Simulation summary

(11-20)-oriented CdZnSSe surface in No. 160, 6.1 Å thick by PBE+D3(BJ) -> E_vac − E_VBM 5.8 eV
TiSnTe4 in P2/m by PBE+D3(BJ) -> lattice parameter along the a axis 6.181 Å, lattice constant b 3.831 Å, unit-cell parameter c 7.274 Å
hexagonal tungsten disilicide, Ga_Si center, on 1 of 18 sublattice sites by DFT-PBE -> energy of substitution 0.2 eV
WMo₃Te₂S₆ in No. 6 by DFT-r2SCAN (remark: doubtful: it includes the strain energy of another functional's geometry) -> enthalpy of mixing ΔH_mix from the Pmm2 end members WMo₃Te₈ and WMo₃S₈ 23.88 meV/atom
(11-20)-oriented HgZnSeTe surface in No. 160, 4.3 Å thick by PET-MAD-S 1.6 (machine-learned potential) -> E_surf 0.2 J m⁻²
TiNiGe in No. 62 by DFT-PBE -> V/N 14 Å³ per atom
sodium carbonate (Na₂CO₃) in No. 12 by DFT-PBEsol -> electron effective mass m* 0.61 m_0
gold (Au), slab model of the (111) surface, thickness ≈ 7 Å by RPBE -> DOS near EF (about ±0.2 eV) 0.327 states/eV per atom
(110)-oriented chalcopyrite silver gallium sulfide surface in No. 122, 8.2 Å thick by DFT-r2SCAN -> calculated smallest valence-to-conduction band gap at the same k-point 2.228 eV; vs experiment: bulk AgGaS2 (I-42d): band gap = 2.64 eV (optical absorption edge)
InGaP₂ in No. 156 by DFT-PBE -> formation enthalpy -0.3 eV per atom
SnGeSeTe in No. 26, atomically thin sheet, number of layers: 2 by PBE0@PBE -> calculated Eg 1.7 eV
Mo₂STe₃ in No. 26, atomically thin sheet, 1-layer by optB88-vdW (remark: doubtful) -> electron affinity χ 3.7 eV
(010)-oriented InGaS₃ surface in No. 9, 13.3 Å thick by rSCAN -> electron affinity χ 4.3 eV
Ti₄MoW₃C₄N₄ in No. 156 by DFT-PBE -> net spin moment 0.2 μ_B/atom
Hg₂SSe in No. 156 by PET-OMat-S (machine-learned potential) -> C44 12.98 GPa, ν_VRH 0.351, polycrystalline longitudinal sound velocity 2.956 km/s, aggregate shear-wave velocity VS 1.415 km/s, ΘD (elastic) 154.3 K
protactinium dicarbide (PaC₂) in No. 139, (001) surface, 9.1 Å thick by DFT-r2SCAN -> E_surf 1.6 J m⁻²